Calculated properties

M08-HX predicts that Br6CrMgRb (P312) has a magnetic moment per atom of 0.3 μB/atom.
vdW-DF2 gives hexagonal Co3N (-1% biaxial strain in the (11-20) plane) a magnetic moment per atom of 0.5 μB/atom.
DFT-LDA gives CeRu2As2 (I4/mmm) a magnetic moment per atom of 0.1 μB/atom. Experimentally, CeRu2As2 (I4/mmm) has a saturation moment per atom of 0.234 μB (powder, in a saturating field, along c, 2 K, high-field magnetisation along the easy axis).
PBEsol+SOC gives MnC2N2S2 (C2/m) (spins parallel) a magnetic moment per atom of 0.7 μB/atom.
HSE predicts that O8Ta3Ti (I-42m) has a magnetic moment per atom of 0.2 μB/atom.
r²SCAN gives hexagonal Fe3Ge (+1.2% uniaxial strain along [0001]) a magnetic moment per atom of 1.9 μB/atom. In the lab, Fe3Ge (P63/mmc) shows a net moment of 1.64 μB/atom (give or take 0.09, at 5 K, by vibrating-sample magnetometry, on a polycrystal).
BLYP predicts that Ag3CoSc4 (P4/mmm) (+3.6% uniaxial strain along [001]) has a magnetic moment per atom of 0.0 μB/atom.
HSE predicts that CCrFe2Sn (P4/mmm) (+2% biaxial strain in the (001) plane) has a magnetic moment per atom of 1.4 μB/atom.
GGA-PBEsol predicts that Bi2CuF8 (C2/m) has a magnetic moment per atom of 0.1 μB/atom.
HSE gives Ba4NbNiO8 (Cmmm) a magnetic moment per atom of 0.1 μB/atom.
WC gives O6RuSr2Y (C2/m) a magnetic moment per atom of 0.3 μB/atom.
GGA-PBEsol gives Ti3CrCN (Amm2) (spins up-up-down) a magnetic moment per atom of 0.0 μB/atom.